| Formula | Space group | System | Theory | Remark | Result | expt. |
|---|---|---|---|---|---|---|
| TiIr | Pm-3m, cubic | at 4 GPa | DFT-r2SCAN | - | reflectance at 589 nm 41.74 %; refractive index at 193 nm 1.033 | - |
| NiZrGeAs | P4/nmm, tetragonal | +0.75% shear strain between [110] and [001] | DFT-PBEsol | - | net magnetic moment 0.04 μB per atom | - |
| ScPtAgAl | F-43m, cubic | - | r2SCAN+D3(BJ)-ATM | - | volume 16.5 Å³ per atom | - |
| C4H6N6S3 | C2/c, monoclinic | - | HSE06+D3(BJ) | - | computed band gap 2.73 eV | - |
| Ti8CoPd3 | P4/mmm | - | DFT-PBEsol | - | net magnetic moment 0.00 μB per atom | - |
| Nb2CoAl4 | Cm, monoclinic | - | DFT-HSE06 | - | net magnetic moment 0.26 μB per atom | - |
| La2Pt8NiPd | P-6m2, hexagonal | - | DFT-PBEsol | - | volume 17.8 Å³ per atom | - |
| CrRu2Ir6 | C2/m, monoclinic | +0.8% biaxial strain in the (001) plane | DFT-r2SCAN | - | density of states within about 0.2 eV of the Fermi level 0.879 states/eV per atom; energy relative to the unstrained cell 3.920 meV/atom; mean in-plane stress, positive in tension 5.518 GPa | - |
| PtPdGe2 | Pmn21, orthorhombic | -0.75% biaxial strain in the (001) plane | PET-OMat-S (machine-learned potential) | - | energy relative to the unstrained cell 1.136 meV/atom; mean in-plane stress, positive in tension -1.475 GPa | - |
| SnZnSi2O6 | R3, rhombohedral | on the lattice of SnZnGe2O6 | DFT-HSE06 | - | computed band gap 4.11 eV | - |
| CsNa2VSe4 | I-42m, tetragonal | - | DFT (LDA) | doubtful: it includes the strain energy of another functional's geometry | formation energy -0.90 eV per atom | - |
| CuZn5O6 | P3m1, trigonal | - | BLYP | - | density of states within about 0.4 eV of the Fermi level 0.329 states/eV per atom | - |
| CuC2N3 | Cmcm, orthorhombic | - | rVV10 | - | formation energy 0.24 eV per atom | - |
| C2H6N10O2 | P-1, triclinic | -2% biaxial strain in the (001) plane | rVV10 | doubtful | hole mass (harmonic mean over directions) 3.385 m_e | - |
| Cs2GeCl5Br | I4mm, tetragonal | - | r2SCAN+D3(BJ) | - | mean electron effective mass 0.62 electron masses | - |
| Ge6Si5C3 | Cm, monoclinic | - | DFT-PBEsol | - | formation energy 0.33 eV per atom | - |
| C8H10ClNO | P-1, triclinic | - | r2SCAN+D3(BJ)-ATM | - | computed smallest direct gap 3.103 eV | - |
| WTiSi2C4 | P3m1, trigonal | P3m1 order with 30% unlike pairs | DFT-HSE06 | doubtful: it includes the strain energy of another functional's geometry | energy relative to the P3m1 order with 20% unlike pairs 48.59 meV/atom | - |
| FeCoPt | P63/mmc, hexagonal | at 4.5 GPa | mBEEF | - | net magnetic moment 1.70 μB per atom | - |
| Zn5SSe3Te | R3m | - | DFT-r2SCAN | - | formation energy -0.48 eV per atom | - |
| C4H9NO4Se | Pc, monoclinic | at 4.5 GPa | r2SCAN+D3(BJ) | - | computed smallest direct gap 3.896 eV | - |
| Mo2V2C3 | R3m | at 12 GPa | MS-PBEl | - | density of states within about 0.2 eV of the Fermi level 0.548 states/eV per atom | - |
| Cu2HgTiSeTe3 | Cm, monoclinic | - | DFT-HSE06 | - | computed band gap 0.65 eV | - |
| Gd3SbO3 | C2/m, monoclinic | at 20 GPa | HISS | not the ground state | largest spin moment on one atom 6.892 μB | - |
| S | P-1, triclinic | at 1.5 GPa | HSE06+D3(BJ) | - | computed band gap 3.15 eV | S (orthorhombic, Fddd) at ambient pressure: band gap 2.6 eV |
| Mg2PbZnTe4 | Pm | - | evGW0@r2SCAN | - | computed band gap 1.43 eV | - |
| La2PdCuO6 | R-3 | +1% biaxial strain in the (0001) plane | DFT-PBEsol | - | volume 12.2 Å³ per atom | - |
| V3Al2C2N3 | R3m, rhombohedral | -2% biaxial strain in the (10-10) plane | DFT-r2SCAN | - | lattice constant c 35.23 Å; density 5.369 g/cm³; mean distance to the nearest neighbour 2.005 Å; shortest distance from C to its first shell of neighbours 1.997 Å; longest distance from C to its first shell of neighbours 2.068 Å; strain normal to the (10-10) plane 1.129 % | - |
| MnFe3Pd3Ni | Pmm2, orthorhombic | +0.8% biaxial strain in the (001) plane | DFT-r2SCAN | - | spin polarisation near the Fermi level -56.81 %; largest spin moment on one atom 3.902 μB; energy relative to the unstrained cell 1.625 meV/atom; mean in-plane stress, positive in tension 2.458 GPa | - |
| NiPt3 | P4/nmm, tetragonal | - | PET-OMat-S (machine-learned potential) | - | volume 14.4 Å³ per atom | - |
| C14H14N4O6 | P-1, triclinic | +2.4% uniaxial strain along [010] | r2SCAN+D3(BJ) | - | volume 8.7 Å³ per atom | unstrained C14H14N4O6 (P-1): volume 9.58 Å³/atom (150 K, diffraction) |
| ordered Ta0.4Nb0.6 | I4/mmm, tetragonal | on the lattice of Ta2Mo3 | DFT-PBEsol | - | bulk modulus 261 GPa | - |